DFT results

| compound | symmetry | case | theory | remark | result | measured |
|---|---|---|---|---|---|---|
| hexagonal TlHgGd | P63/mmc, No. 194 | - | r²SCAN | - | net magnetic moment 2.56 μB per atom | - |
| orthorhombic AlB3N4 | Imm2, No. 44 | at 3 GPa | HSE06@PBE | - | calculated smallest direct gap 4.630 eV | - |
| CdZnO2 | R3m | - | PBEsol | without LO-TO splitting | highest zone-center phonon frequency 540 cm⁻¹ | - |
| trigonal ordered HfS1.5Se0.5 | P3m1, No. 156 | - | GW (G0W0@LDA) | - | calculated band gap 1.10 eV | - |
| HfVS2Se2 | - | 2D sheet, +1% uniaxial strain along a shortest lattice vector | PBEsol | doubtful | work function 5.45 eV | - |
| Ru3NiSi8 | R-3m | on the lattice of Co3NiSi8 | LAK | - | density of states within about 0.4 eV of the Fermi level 0.370 states/eV per atom | - |
| rhombohedral AlInO3 | R3c, No. 161 | -2% biaxial strain in the (0001) plane | LDA | - | calculated smallest direct gap 2.598 eV | - |
| orthorhombic ordered Mg0.5Zn0.5O | Fmm2, No. 42 | - | PBEsol | - | static dielectric constant 7.5 | - |
| hexagonal MoNbS4 | P-6m2, No. 187 | +4.5% biaxial strain in the (0001) plane | PBE+D3(BJ) | - | volume 19.4 Å³ per atom | - |
| trigonal NiFeTe2 | P-3m1, No. 164 | - | PBEsol | - | lowest optical phonon at the zone centre (negative if imaginary) 96.14 cm⁻¹ | - |
| rhombohedral MnZnS2 | R3m, No. 160 | - | SevenNet-0 (machine-learned potential) | not the ground state | lowest optical phonon at the zone centre (negative if imaginary) 71.88 cm⁻¹ | - |
| hexagonal TaC (tantalum carbide) | P63/mmc, No. 194 | - | LAK | - | volume 13.4 Å³ per atom | TaC (Fm-3m): volume = 11.04 Å³/atom (diffraction) |